First-principles data

r2SCAN run on tetragonal Mg2BaGe2 (I4/mmm) finished: D(E) averaged from about 0.2 eV below to about 0.2 eV above EF = 0.239 states/eV per atom
PBEsol run on monoclinic PuGe2 (C2/c) (remark: doubtful: the cell's symmetry or starting geometry may have kept it from a lower structure) finished: mean nearest-neighbour (NN) spacing = 2.630 Å, conventional-cell β = 109.6 deg, shortest Ge–neighbor distance in the first coordination shell = 2.419 Å, maximum distance from Ge to its first-shell neighbors = 2.508 Å
PBEsol+SOC run on VMoSiC3 (P3m1) finished: net spin moment = 0.04 μ_B/atom
r2SCAN-L run on Ti3ZrBi2P2 (P-3m1), P3m1 order with 4% unlike pairs (remark: doubtful: it includes the strain energy of another functional's geometry) finished: E_rel (reference: P3m1 ordering, 27% unlike pairs) = 2.421 meV per atom
r2SCAN run on SrLa2SnO6 (R3), R3 order with 71% unlike pairs (remark: doubtful: a label or description may not fit the structure that was computed) finished: calculated band gap Eg = 4.13 eV
B3PW91 run on trigonal ordered Cd0.25Mg0.5Zn0.25S (P3m1), P3m1 site ordering, fraction of unlike pairs = 30% (remark: doubtful: it includes the strain energy of another functional's geometry) finished: E_rel (reference: P3m1 ordering, 20% unlike pairs) = -0.265 meV per atom
HSE06+D3 run on triclinic Zr2HfS5Te (P1), +1% equibiaxial strain in (001) finished: calculated band gap Eg = 1.52 eV
HSE06 run on L12 Pt3Ti (Pm-3m), -1% uniaxial strain parallel to [001] finished: D(E) averaged from about 0.2 eV below to about 0.2 eV above EF = 0.218 states/eV per atom, Fermi velocity averaged over the Fermi surface = 3.600 10⁵ m/s, total energy per atom referenced to zero strain = 1.160 meV per atom, uniaxial stress (tension positive) = -2.527 GPa
r2SCAN run on monoclinic LuLaRb2Te4 (P2/m) (remark: doubtful) finished: me* = 0.50 m_e
HSE06 run on monoclinic ordered AlGaS2.5Se0.5 (C2), (001)-plane biaxial strain: +1.5%, cell clamped out of plane finished: mean nearest-neighbour (NN) spacing = 2.414 Å, shortest Se–neighbor distance in the first coordination shell = 2.545 Å, maximum distance from Se to its first-shell neighbors = 2.582 Å
SevenNet-0 (machine-learned potential) run on monoclinic In3YLa2Te6 (C2/m) finished: average volume per atom = 36.6 A^3/atom
r2SCAN run on monoclinic Ge2Si7C3 (Cm) finished: D(E) averaged from about 0.4 eV below to about 0.4 eV above EF = 0.097 states/eV per atom
HSE06 run on orthorhombic ordered Zr0.75Ti0.25Se2 (Cmmm), -1.5% uniaxial strain parallel to [010] finished: maximum distance from Ti to its first-shell neighbors = 2.627 Å, average Poisson strain = 0.288 %
r2SCAN run on tetragonal Pt3Pd3Ta2Mg4 (P4/mmm) finished: calculated band gap Eg = 0.00 eV
rMS-RPBEl run on YCu2Sn2 (P4/nmm), +2% biaxial strain in the (001) plane (remark: doubtful) finished: D(E) averaged from about 0.2 eV below to about 0.2 eV above EF = 0.312 states/eV per atom
PBEsol run on tetragonal Pt3Co3MoTi (P-4m2) finished: density ρ = 14.20 g/cm3, mean nearest-neighbour (NN) spacing = 2.615 Å, a-axis length = 3.737 Å, c = 7.585 Å, mean distance between the platinum site and the 12 closest atoms = 2.660 Å
r2SCAN run on tetragonal CuAuPd6 (P4/mmm) finished: bulk modulus = 178 GPa
revM11 run on orthorhombic ordered Mg0.5Cd0.5Te (Amm2), +1% uniaxial strain parallel to [010] finished: calculated direct band gap = 6.269 eV, median photon energy hν for optical transitions = 9.756 eV
PET-OMat-S (machine-learned potential) run on tetragonal Sn3Ge3Se5Te (P4mm), +1.6% equibiaxial strain in (001) finished: total energy per atom referenced to zero strain = 5.045 meV per atom, direction-averaged in-plane stress σip (positive for tension) = 1.819 GPa
r2SCAN run on MgIn2 (I4/mmm) finished: frequency of the lowest Γ-point optical mode (negative values denote imaginary frequencies) = 47.78 cm^-1
PBEsol run on fluorite-type silica finished: average volume per atom = 7.8 A^3/atom; vs observed: SiO2 (P3221): volume 12.55 Å³/atom (diffraction)
PBEsol run on trigonal ZnPt2Ge2 (P-3m1), under an applied pressure of 4 GPa finished: average volume per atom = 16.2 A^3/atom
r2SCAN run on rhombohedral Y2LaB6 (R-3m), (0001)-plane biaxial strain: +3%, cell clamped out of plane (remark: doubtful) finished: total energy per atom referenced to zero strain = 13.56 meV per atom
PET-OMAD-S (machine-learned potential) run on orthorhombic perovskite yttrium scandate, -3% uniaxial strain parallel to [001] finished: total energy per atom referenced to zero strain = 7.189 meV per atom, uniaxial stress (tension positive) = -6.289 GPa